Formula  Symmetry  System  measured  Functional  Remark  Mean atomic volume [Å³ per atom]
NiRu  Pm-3m, No. 221  at a pressure of 1.5 GPa  -  PBEsol  -  11.9
MgCd2O3  Cmc2_1, No. 36  -  -  PBEsol  -  14.6
PdHg2Zn  Pmm2, No. 25  -  -  PET-OMat-S (machine-learned potential)  -  18.9
NaLuTi2O6  Amm2  -  -  PBEsol+U  -  11.5
zinc-blende SiGe  F-43m  -  -  PBE  -  22.1
LuAlHfO5  Amm2, No. 38  at a pressure of 2 GPa  -  PBEsol  -  12.8
B2NAs  P-4m2  +0.5% biaxial strain in the (110) plane  -  MACE-MPA-0+D3(BJ) (machine-learned potential)  doubtful: it relaxed to a cell whose proportions differ from the given one's by over 8%  9.5
Ti2N2O  Cmc2_1, No. 36  ε_biax = -1.5% in the (010) plane  -  PBEsol  -  16.1
W3Ta5  P2/m, No. 10  -  -  PET-MAD-S 1.6 (machine-learned potential)  -  17.1
BaCa2Ti3O9  Cmmm, No. 65  -  -  LDA  -  11.5
Ga4Al4N7P  Cm  +1.2% biaxial strain in the (010) plane  -  MACE-MPA-0+D3(BJ) (machine-learned potential)  -  12.1
CdCoC2S6  R-3, No. 148  -  -  PET-OMat-S (machine-learned potential)  -  17.3
CdFe4P4S  I4/mmm, No. 139  -  -  PBEsol  -  17.1
InGaSe2  I222, No. 23  -  -  PBE  -  26.7
Bi2O2Se  I4/mmm  -  volume = 18.49 Å³/atom (diffraction)  LDA  -  18.1
NiSi  Pmmn  -1.5% uniaxial strain along [001]  unstrained NiSi (Pnma): volume = 12.15 Å³/atom (diffraction)  PBEsol  -  11.3